At the Tersoff (force field) level, trigonal ordered Ge0.625Si0.375 (space group P3m1, no. 156) (+0.5% (0001) biaxial strain) shows an E_strained − E_unstrained of 0.629 meV per atom and an average in-plane stress (σxx + σyy)/2 (tensile > 0) of 0.947 GPa. At the DFT-PBEsol level, rhombohedral ZrSiO4 (space group R-3m, no. 166) shows a formation energy from the elements of -2.52 eV/atom. In experiments on ZrSiO4 (I41/amd), the formation enthalpy is -2035 kJ/mol (powder, 298 K, oxide melt solution calorimetry).